DFT results

Compound, Space group, System, Functional, Remark, Result, measured
2H-NbSe2, P63/mmc, -, DFT (LDA), -, D(E) averaged from about 0.2 eV below to about 0.2 eV above E_F 0.966 states/eV per atom, -
PtTe, "R-3m, rhombohedral", (0001)-plane biaxial strain: -0.8%, DFT (LDA), -, D(E) averaged from about 0.2 eV below to about 0.2 eV above E_F 0.465 states/eV per atom; average v_F 7.948 10⁵ m/s, -
SrLa₂AlO, "P4/mmm, tetragonal", -, r2SCAN+D4, -, D(E) averaged from about 0.2 eV below to about 0.2 eV above E_F 0.415 states/eV per atom, -
Y₂Cu₂Zn, "Immm, orthorhombic", using the Y₂Pt₂Zn cell parameters, OFR2, -, D(E) averaged from about 0.2 eV below to about 0.2 eV above E_F 0.795 states/eV per atom, -
Mo₄WRu₃, "P4/mmm, tetragonal", using the Ti₄WRu₃ cell parameters, mBEEF, -, D(E) averaged from about 0.2 eV below to about 0.2 eV above E_F 1.499 states/eV per atom, -
TiTaPd₂Si₂, "Amm2, orthorhombic", using the TiTaNi₂Si₂ cell parameters, DFT-r2SCAN, -, D(E) averaged from about 0.2 eV below to about 0.2 eV above E_F 0.548 states/eV per atom, -
V₆MoRh, "Cmmm, orthorhombic", -, r2SCAN+SOC, -, D(E) averaged from about 0.2 eV below to about 0.2 eV above E_F 0.840 states/eV per atom, -
TiIr₅P, "P4/mmm, tetragonal", using the TiPt₅P cell parameters, vdW-DF-C09, -, D(E) averaged from about 0.2 eV below to about 0.2 eV above E_F 0.577 states/eV per atom, -
BaLaAu₂Sn₂, "P-3m1, trigonal", "uniaxial ε_[0001] = +1.5%, ε_⊥ = 0", DFT-r2SCAN, -, D(E) averaged from about 0.2 eV below to about 0.2 eV above E_F 0.646 states/eV per atom; total energy per atom referenced to zero strain 1.304 meV/atom; axial stress under uniaxial loading (tensile positive) 0.789 GPa, -
Mo, Im-3m, -, OFR2, -, D(E) averaged from about 0.2 eV below to about 0.2 eV above E_F 0.605 states/eV per atom; average v_F 8.039 10⁵ m/s; direction-averaged Drude plasma frequency 8.700 eV; directionally averaged resistivity–mean free path product 6.002 10⁻¹⁶ Ω m², "plasma energy = 5.78 eV (from infrared Drude fit, optical); Mo (Im-3m): product of resistivity and mean free path = 7.7 10⁻¹⁶ Ω m² (film, 295 K, by Fuchs' model, Fuchs-Sondheimer fit of resistivity against thickness)"
MoTaW₄, "Cmmm, orthorhombic", -, DFT-HSE06, -, D(E) averaged from about 0.2 eV below to about 0.2 eV above E_F 0.281 states/eV per atom, -
Ru₅Ir, "P-62m, hexagonal", -, DFT-HSE06, doubtful, D(E) averaged from about 0.2 eV below to about 0.2 eV above E_F 0.631 states/eV per atom, -
AgPbF₆, "P-1, triclinic", using the AgSnF₆ cell parameters, DFT-PBEsol, -, D(E) averaged from about 0.2 eV below to about 0.2 eV above E_F 0.554 states/eV per atom, -
ordered Ni₄Sn₀.₅Ge₀.₅, "C2/m, monoclinic", using the Pd₈SnGe cell parameters, rVV10, -, D(E) averaged from about 0.2 eV below to about 0.2 eV above E_F 1.687 states/eV per atom; spin polarization ratio near the Fermi energy -38.87 %; maximum site-projected spin moment 0.298 μ_B, -
Zr₄AgAl₃, "I4/mmm, tetragonal", -, DFT-r2SCAN, -, D(E) averaged from about 0.2 eV below to about 0.2 eV above E_F 0.788 states/eV per atom, -
Ca₂Ag₃, "Immm, orthorhombic", using the Ca₂Pd₃ cell parameters, DFT-HSE06, -, D(E) averaged from about 0.2 eV below to about 0.2 eV above E_F 0.427 states/eV per atom, -